Computed values

Measurements on Pt3Ga (Pm-3m) find a formation enthalpy of -165 kJ/mol (powder, direct synthesis calorimetry at 1373 K). r2SCAN gives L12 Pt3Ga (space group Pm-3m) a ΔH_f of -0.46 eV per atom. r2SCAN+rVV10 gives rhombohedral LiSnS2 (space group R-3m) a mean atomic volume of 19.1 A^3/atom.